ScInO3 (R3c) by PBE → mean high-frequency relative permittivity 4.805, directionally averaged long-wavelength refractive index 2.192, optical anisotropy Δn (ne − no) -0.071
SiC (P3m1), N substituting for C (site 4 of 5), 1 in 20 by PBE (remark: doubtful) → net magnetic moment of the simulation cell (spin only) 0.110 Bohr magnetons, maximum site-projected spin moment 0.004 Bohr magnetons
FeB-type YNi (Pnma), (010) face, 4.1 Å film by PBE (remark: doubtful) → workfunction 2.52 eV
Ga5As4Sb (Cm), (010) surface, 6.1 Å film by PET-OMAD-S+D3(BJ) (machine-learned potential) → surface energy γ 0.89 J m⁻²
CoCu (P-6m2), (11-20) surface, 6.2 Å film by PBEsol → magnetic moment per atom 0.86 μB per atom
WC-type NbN (P-6m2) by r2SCAN → DOS near EF (about ±0.2 eV) 0.084 states/eV per atom
gallium(III) arsenide, (110) face, 10.2 Å film by MS2 → CBM depth below vacuum 4.17 eV; vs measured: electron affinity 4.07 eV (single crystal, (110) face, photoelectric threshold minus gap)
WMoO6 (Pm) by PBE → computed band gap 1.44 eV
SbGaSe2Te (Pm) by PBE+D3(BJ) → average distance from Te to its 3 nearest neighbors 2.824 Å
Pb3S2Se (P-3m1), neutral Se vacancy, 36-atom cell, from the pure elements by PBE (remark: doubtful: it includes the strain energy of another functional's geometry) → defect formation energy 1.79 eV
Li2TaNbO6 (R-3), neutral antisite tantalum on the niobium sublattice, 40-atom cell, from the pure elements by PBEsol → defect formation energy -0.62 eV
Ta2WTiSi4 (Pmm2), molybdenum-for-tantalum substitution (next to 6 Si, 2 Ta and 4 W), 1 in 8 by PBE → DOS near EF (about ±0.4 eV) 0.486 states/eV per atom
Pb2SnS2Se (P3m1), (11-20) face, 8.5 Å film by PBE → computed band gap 1.05 eV
In2ScN3 (Cmc21) by MACE-MPA-0 (machine-learned potential) → K0 113 GPa
Hg2Zn3S4Se (Imm2), (010) face, 4.0 Å film by LDA → surface energy γ 0.41 J m⁻²
Si3Sn2Ge (Cm) by PW91 → formation energy 0.11 eV per atom
selenium (P3_121), substitutional chlorine atom, under -2.25% of biaxial strain in the (0001) plane, 1 in 27 by PBEsol → computed occupied-unoccupied gap 0.000 eV
4H-copper (P6_3/mmc), (0001) face, 18.7 Å film by MS2 (remark: doubtful: it includes the strain energy of another functional's geometry) → surface energy γ 1.68 J m⁻²; vs measured: Cu (Fm-3m): mean surface energy 1.78 J/m²
TiMoSe2Te2 (P-6m2), arsenic-for-selenium substitution, under -0.8% of biaxial strain in the (0001) plane (on the ordered crystal's own axes), 1 in 8 by LDA (remark: doubtful: it includes the strain energy of another functional's geometry) → energy of substitution 1.14 eV
indium monosulfide (P6_3/mmc), two-dimensional structure, 1 layer by r²SCAN+D3(BJ) → computed smallest direct gap 2.371 eV; vs measured: bulk InS (Pnnm): smallest direct gap 2.45 eV (single crystal, 290 K, electroreflectance)
ScSbSe2Te, two-dimensional structure by LDA (remark: doubtful) → CBM depth below vacuum 4.13 eV
In2GaAlO6 (P-6m2) by PBEsol → a-axis length 3.291 Å, cell parameter along the c axis 11.97 Å
PtAu2Cu9 (P-3m1) by PET-MAD-S 1.6 (machine-learned potential) → C44 51.50 GPa
covellite copper monosulfide (P6_3/mmc), antimony-for-copper substitution (3-fold site), 16.7% Sb by r2SCAN (remark: doubtful: the cell's symmetry or starting geometry may have kept it from a lower structure) → DOS near EF (about ±0.4 eV) 0.440 states/eV per atom